AlS (R-3m) by GW (G0W0@r2SCAN) => calculated band gap 2.54 eV
Sr3In2P4 (#15) by HSE => calculated band gap 1.81 eV
KZnAs (#187) by r²SCAN => calculated band gap 0.72 eV
ZrSnO3 (R-3) by G0W0 with spin-orbit coupling => calculated band gap 3.87 eV
chalcopyrite LiGaTe2 by HSE06 with spin-orbit coupling => calculated band gap 2.21 eV; vs experiment: band gap = 2.31 eV (chalcopyrite)
ilmenite-type LiNbO3 (R-3) by r2SCANh => calculated band gap 5.33 eV; vs experiment: LiNbO3 (R3c): band gap = 4.0 eV (approximate)
ordered Sn0.75Ge0.25O2 (#71) by DD-r2SCANH with spin-orbit coupling => calculated band gap 3.99 eV
Ag3Mg2SbO6 (#167) by HSE => calculated band gap 2.36 eV
perovskite LaTmO3 by HSE (remark: 4f levels left out) => calculated band gap 6.45 eV
Ca6N3I2Br (#164) by DD-RSH-CAM with spin-orbit coupling => calculated band gap 3.80 eV
BeSiP2 (#122) by r2SCAN+rVV10 => calculated band gap 1.41 eV
Ag2MnGeS4 (I-4) by HSE => calculated band gap 2.32 eV
Ag2CdSiS4 (Pc) by DD-r2SCANH with spin-orbit coupling => calculated band gap 2.99 eV; vs experiment: Ag2CdSiS4 (Pmn21): band gap = 2.56 eV (powder, diffuse reflectance)
La2GaN3 (C2/c) by G0W0 with spin-orbit coupling => calculated band gap 2.61 eV
CuHf4N3 (#166) by HSE => calculated band gap 0.00 eV
ZnC2O4 (P21/c) by HSE => calculated band gap 5.18 eV